Computed values

SevenNet-l3i5 (machine-learned potential) predicts that C54 TiSi2 (Fddd) (+1% biaxial strain in the (001) plane) has a cell volume per atom of 14.4 Å³ per atom. Experimentally, unstrained TiSi2 (Fddd) has a volume of 14.14 Å³/atom (diffraction). r2SCAN gives ScLi2SbS4 (#12) a mass density of 3.353 g/cm^3, an average nearest-neighbour interatomic distance of 2.633 Å, a lattice parameter a of 12.41 Å, a b-axis lattice constant of 3.773 Å, a cell length c of 6.639 Å and an interaxial angle β in the conventional cell of 100.1 degrees. LDA predicts that TiYGe (#129) (-1.2% biaxial strain in the (001) plane) has a density of electronic states g(E) within roughly 0.2 eV on either side of the Fermi level of 1.096 states/eV per atom. PET-OMat-S (machine-learned potential) predicts that marcasite-type ruthenium diantimonide (-1.5% biaxial strain in the (100) plane) has an E_strain of 5.959 meV atom⁻¹ and an average in-plane stress (σxx + σyy)/2 (tensile > 0) of -2.952 GPa.